Within optB88-vdW, NbW3Se8 in Imm2 (-3% uniaxial strain along [001]) (remark: doubtful) is found to have a D(E) averaged from about 0.4 eV below to about 0.4 eV above EF of 0.277 states/eV per atom.
Within PBE+D3(BJ), Zn2Ga2Se5 in P-3m1 is found to have an E_f of -0.44 eV atom⁻¹.
Within LAK, Ge2SiC in P-4m2 (+1% biaxial strain in the (100) plane) is found to have a calculated band-gap energy of 0.00 eV.
Within DFT-PBEsol, TaWSe4 in P-6m2 (on the lattice of TaWS4) is found to have a calculated band-gap energy of 0.00 eV.
Within DFT-PBE, SiGe7 in Pmm2 (remark: without LO-TO splitting) is found to have an ω_max(Γ) of 372 1/cm.
wurtzite CdSe (+2% uniaxial strain along [0001]) was studied in DFT-PBEsol, where its strain-induced change in total energy equals 1.841 meV/atom and its uniaxial normal stress (compression negative) equals 1.197 GPa.
L12 Cu3Au in Pm-3m was studied in AM05, where its incompressibility equals 177 GPa. When it is measured, the bulk modulus is 152 GPa.
trigonal GeSb4Te7 (+2.4% biaxial strain in the (0001) plane) was studied in r²SCAN+rVV10, where its mean atomic volume equals 32.3 Å3/atom.
Be2MnCo in Fm-3m was studied in DFT (LDA), where its magnetic moment equals 0.74 μ_B/atom.
Within DFT-PBEsol, Cd2Zn8S8TeSe in Pm is found to have a min. S–1NN distance of 2.297 angstrom and a largest S–ligand distance in the first coordination shell of 2.520 angstrom.
Sr3TiCr2O9 in P-3m1 was studied in PBE+U, where its magnetic moment equals 0.13 μ_B/atom.
Within DFT-PBEsol, Ga5AlN6 in R3 (+1% uniaxial strain along [0001]) is found to have a direction-averaged hole mass mh (harmonic mean) of 0.510 m_0, a strain-induced change in total energy of 1.167 meV/atom and a uniaxial normal stress (compression negative) of 3.446 GPa.
Mg3Ti2O7 in Cmc21 (+2.4% biaxial strain in the (001) plane, other dimensions held) was studied in PET-MAD-S 1.6 (machine-learned potential), where its strain-induced change in total energy equals 12.95 meV/atom and its average in-plane stress (tensile positive) equals 8.175 GPa.
Within DFT (r2SCAN), a 2D sheet of Ge2SeTe (+1% biaxial strain in its plane) is found to have a direction-averaged hole mass mh (harmonic mean) of 0.180 m_0.
Ga5AlP6 in Cm (+4.5% biaxial strain in the (001) plane, other dimensions held) was studied in HSE06@PBE, where its calculated band-gap energy equals 1.83 eV.
Within PBE+SOC, InSbPAs in Pmm2 (on the lattice of InGaPAs) is found to have a D(E) averaged from about 0.2 eV below to about 0.2 eV above EF of 0.483 states/eV per atom.
Pb2CdSeTe2 in I4mm (+2% biaxial strain in the (001) plane) was studied in DFT (r2SCAN), where its strain-induced change in total energy equals 7.324 meV/atom and its average in-plane stress (tensile positive) equals 1.889 GPa.
anti-Ruddlesden-Popper Ca4Sb2O in I4/mmm was studied in DFT-PBE (remark: doubtful), where its average high-frequency dielectric constant equals 9.818 and its static refractive index n(0) averaged over directions equals 3.133.
Within MACE-MPA-0 (machine-learned potential), CuAu-ordered Ga2PAs (remark: without LO-TO splitting) is found to have an ω_max(Γ) of 328 1/cm.
CoPd3Si4 in Pm was studied in DFT (LDA), where its D(E) averaged from about 0.2 eV below to about 0.2 eV above EF equals 0.289 states/eV per atom.
MnVO4 in P21/c (+0.8% biaxial strain in the (010) plane) was studied in DFT-PBE, where its largest O–ligand distance in the first coordination shell equals 1.984 angstrom and its relative change in the (010) interplanar spacing equals -1.099 %.
Within DFT (r2SCAN), scheelite LuNbO4 in I41/a (at 5 GPa) is found to have a calculated band-gap energy of 4.21 eV.
alpha-Li3AlH6 was studied in DFT-PBEsol, where its lattice parameter a equals 7.943 angstrom, its cell parameter along the c axis equals 9.357 angstrom, its D_calc equals 1.049 g/cm3, its average nearest-neighbor distance ⟨dNN⟩ equals 1.784 angstrom, its min. H–1NN distance equals 1.743 angstrom and its largest H–ligand distance in the first coordination shell equals 2.039 angstrom. As measured, it has a = 8.071, c = 9.513 Å (rhombohedral, powder, hexagonal setting, quoted experimental data) and a density of 1.02 g/cm³.
Hf3TiO8 in Pmm2 was studied in HSE06+D3(BJ), where its calculated Eg^dir equals 4.349 eV.
anatase-type SnO2 in I41/amd was studied in GW (G0W0@PBE), where its calculated band-gap energy equals 3.12 eV. In the lab, SnO2 (tetragonal, P42/mnm) shows a band gap of 3.6 eV.
In2NP in P4/mmm was studied in DFT-PBEsol, where its mean atomic volume equals 16.7 Å3/atom.
Within hybrid DFT (HSE06), B12PbSi in P4/mmm is found to have a calculated Eg^dir of 0.873 eV.
Li6ZnO4 in P42/nmc (+0.5% biaxial strain in the (001) plane) was studied in rigid-ion Morse (force field), where its mean atomic volume equals 9.1 Å3/atom.
CdGeS2 in I4/mcm (on the lattice of CdSnS2) was studied in DFT-PBEsol, where its average nearest-neighbor distance ⟨dNN⟩ equals 2.528 angstrom and its mean Ge-site bond distance (CN = 4) equals 2.313 angstrom.
NaLaSn2O6 in I-42m (+2% biaxial strain in the (110) plane) was studied in DFT-PBEsol, where its average in-plane stress (tensile positive) equals 5.662 GPa.
CoNi4Si10 in I4/mmm was studied in DFT (r2SCAN), where its D(E) averaged from about 0.4 eV below to about 0.4 eV above EF equals 0.196 states/eV per atom.
Within DFT-PBE, In2GaAl3N6 in Cm (remark: doubtful: it includes the strain energy of another functional's geometry) is found to have an E_f of -0.63 eV atom⁻¹.